Computed values

- AlNbO6PbSr (Imm2): r2SCAN largest site-resolved magnetic moment 0.71 μ_B, magnetization 0.00 T, energetic preference for ferromagnetism over the lowest-lying alternative ordering -6 meV per magnetic atom
- CaCu2LiN2 (P-4m2): r2SCAN (remark: the magnetic order is undecided) largest site-resolved magnetic moment 0.23 μ_B, magnetization 0.15 T, absolute spin polarisation at the Fermi level 98 %, energetic preference for ferromagnetism over the lowest-lying alternative ordering 2 meV per magnetic atom
- BeCuZr (P6_3/mmc): r2SCAN largest site-resolved magnetic moment 0.20 μ_B, magnetization 0.14 T, absolute spin polarisation at the Fermi level 10 %, energetic preference for ferromagnetism over the lowest-lying alternative ordering 14 meV per magnetic atom
- Pa2O3N (P-4m2): r2SCAN largest site-resolved magnetic moment 0.37 μ_B, magnetization 0.15 T, absolute spin polarisation at the Fermi level 90 %, energetic preference for ferromagnetism over the lowest-lying alternative ordering 18 meV per magnetic atom
- orthorhombic dichromium boride: r2SCAN largest site-resolved magnetic moment 1.05 μ_B, magnetization 0.00 T, absolute spin polarisation at the Fermi level 0.0 %, energetic preference for ferromagnetism over the lowest-lying alternative ordering -20 meV per magnetic atom
- fluorite-type cobalt fluoride: r2SCAN+U largest site-resolved magnetic moment 2.71 μ_B, magnetization 0.00 T, energetic preference for ferromagnetism over the lowest-lying alternative ordering -10 meV per magnetic atom; vs experiment: CoF2 (rutile, P42/mnm): ordered moment = 2.57 μB (powder, for Co, neutron diffraction)
- Sc2B (R-3m): r2SCAN (remark: the magnetic order is undecided) largest site-resolved magnetic moment 0.44 μ_B, magnetization 0.12 T, absolute spin polarisation at the Fermi level 12 %, energetic preference for ferromagnetism over the lowest-lying alternative ordering 3 meV per magnetic atom
- α-CrF6Li3: r2SCAN+U (remark: the magnetic order is undecided) largest site-resolved magnetic moment 2.40 μ_B, magnetization 0.00 T, energetic preference for ferromagnetism over the lowest-lying alternative ordering 0.0 meV per magnetic atom
- F6LiMo (P-1): r2SCAN+U (remark: the magnetic order is undecided) largest site-resolved magnetic moment 0.53 μ_B, magnetization 0.11 T, energetic preference for ferromagnetism over the lowest-lying alternative ordering 0.0 meV per magnetic atom
- PYZr (Pnma): r2SCAN largest site-resolved magnetic moment 0.37 μ_B, magnetization 0.00 T, absolute spin polarisation at the Fermi level 0.0 %, energetic preference for ferromagnetism over the lowest-lying alternative ordering -10.4 meV per magnetic atom
- AsScSr (I4/mmm): r2SCAN+rVV10 largest site-resolved magnetic moment 0.46 μ_B, magnetization 0.12 T, absolute spin polarisation at the Fermi level 56 %, energetic preference for ferromagnetism over the lowest-lying alternative ordering 4.7 meV per magnetic atom
- Cr3InO6 (R3): r2SCAN+U+rVV10 largest site-resolved magnetic moment 2.43 μ_B, magnetization 0.34 T, energetic preference for ferromagnetism over the lowest-lying alternative ordering -7 meV per magnetic atom
- NiPS4 (P-1): r2SCAN largest site-resolved magnetic moment 0.76 μ_B, magnetization 0.00 T
- LaBeSi (I41md): r2SCAN largest site-resolved magnetic moment 0.16 μ_B, magnetization 0.13 T, absolute spin polarisation at the Fermi level 42 %
- RbTcO3 (Pm-3m): r2SCAN largest site-resolved magnetic moment 0.61 μ_B, magnetization 0.00 T, absolute spin polarisation at the Fermi level 0.0 %, energetic preference for ferromagnetism over the lowest-lying alternative ordering -30 meV per magnetic atom
- inverse perovskite Ca3NSn: r2SCAN largest site-resolved magnetic moment 0.20 μ_B, magnetization 0.04 T, absolute spin polarisation at the Fermi level 34 %, energetic preference for ferromagnetism over the lowest-lying alternative ordering 7 meV per magnetic atom